Computed values

rVV10 gives WMo3O12 (Pm, no. 6) (+1.2% (001) biaxial strain) a lattice constant a of 3.953 Å, a lattice constant b of 3.776 Å, a lattice constant c of 13.91 Å, a density of 5.309 g/cm³, a mean distance to the nearest neighbour of 1.787 Å and a shortest distance from W to its first shell of neighbours of 1.711 Å.

PBE+D3(BJ) gives TaSbBr (P3m1) a volume of 22.9 Å³ per atom.

PBEsol gives MgHgS2 (P-4m2) (remark: doubtful) a mean electronic relative permittivity of 6.444 and a long-wavelength refractive index (mean over directions) of 2.538.

HSE06@PBE gives KNaZn2F6 (Fm-3m, no. 225) (ε_[001] = +3%, uniaxial) a theoretical smallest direct gap of 5.765 eV.

PBE predicts that KLaTi2O6 (Cm, no. 8) has a volume of 12.3 Å³ per atom.

PBEsol predicts that Os3Si (Fm-3m) (on the lattice of Mo3Si) (remark: doubtful) has a largest spin moment on one atom of 0.000 μB.

PBE gives LiSbHf2O6 (I-42m) a mean electron mass of 0.48 electron masses.

MACE-MPA-0 (machine-learned potential) predicts that CoAl (P3m1, no. 156) has a volume of 12.9 Å³ per atom.

r2SCAN predicts that CaNbO3 (Pm-3m, no. 221) (20 GPa) has a volume of 11.7 Å³ per atom.

PBE gives Fe5Mo3 (Im-3m, no. 229) an energy of formation of 0.17 eV per atom.

PBE gives Pt3Sn (Pm-3m) (on the lattice of Ti3Sn) an elastic constant C44 of 42.03 GPa, a Poisson's ratio (Hill average) of 0.363, a longitudinal speed of sound in a polycrystal of 3.324 km/s, a transverse speed of sound in a polycrystal of 1.542 km/s and an elastic Debye temperature of 197.2 K.

r2SCAN predicts that L12 YPd3 (Pm-3m) has a density of states within about 0.2 eV of the Fermi level of 0.410 states/eV per atom, a mean Fermi velocity of 5.167 10⁵ m/s, a shear modulus (Hill average) of 59.36 GPa, a Young's modulus (Hill average) of 155.9 GPa, an elastic constant C11 of 197.4 GPa and an elastic constant C12 of 109.8 GPa.

rev-vdW-DF2 gives GeSi3C3Sn (P3m1, no. 156) (3 GPa) a volume of 13.8 Å³ per atom.

PBE predicts that MgHfO3 (R32) (remark: doubtful) has a hole mass (harmonic mean over directions) of 1.150 m_e.

mBJ gives Ba3SrZr2O8 (Amm2, no. 38) (ε_[001] = -1.5%, uniaxial) (remark: doubtful) a mean electron mass of 0.64 electron masses.

r2SCAN gives kieserite-type H2FeSO5 (+0.75% shear, axes [100] and [010]) (remark: not the ground state) a mean distance to the nearest neighbour of 1.375 Å, a shortest distance from O to its first shell of neighbours of 0.986 Å and a longest distance from O to its first shell of neighbours of 1.765 Å.

PBEsol gives La2FeAlO6 (R-3) (+1.5% biaxial strain in the (0001) plane) (remark: doubtful) a net moment of 0.29 μB per atom.

r2SCAN predicts that YLuTa2O8 (C2, no. 5) (ε_[010] = +3%, uniaxial) has a hole mass (harmonic mean over directions) of 1.861 m_e, an energy relative to the unstrained cell of 6.390 meV/atom and a uniaxial stress, positive in tension of 5.820 GPa.

PBEsol predicts that KCO2 (Pbam, no. 55) (+3% shear, axes [010] and [001]) (remark: doubtful) has a hole mass (harmonic mean over directions) of 2.886 m_e.

When unstrained CuRhO2 (R-3m) is measured, a = 3.08, c = 17.09 Å. PBEsol predicts that 3R-CuRhO2 (+3% (0001) biaxial strain) has a lattice constant a of 3.163 Å, a lattice constant c of 16.55 Å, a density of 6.896 g/cm³, a mean distance to the nearest neighbour of 1.878 Å, a shortest distance from Rh to its first shell of neighbours of 2.053 Å and a longest distance from Rh to its first shell of neighbours of 2.053 Å.

r2SCAN predicts that Sc2InAlO6 (P-6m2, no. 187) has an energy of formation of -3.13 eV per atom.

GFN1-xTB (tight binding) predicts that ZrSi7C8 (R3m, no. 160) has a volume of 12.0 Å³ per atom.

PET-OMat-S (machine-learned potential) predicts that In2ScAlN4 (Cm, no. 8) has a volume of 14.2 Å³ per atom.

MACE-MPA-0 (machine-learned potential) predicts that RuB2 (Pmmn, no. 59) (+0.8% (001) biaxial strain) has an energy relative to the unstrained cell of 1.880 meV/atom and a mean in-plane stress, positive in tension of 4.103 GPa.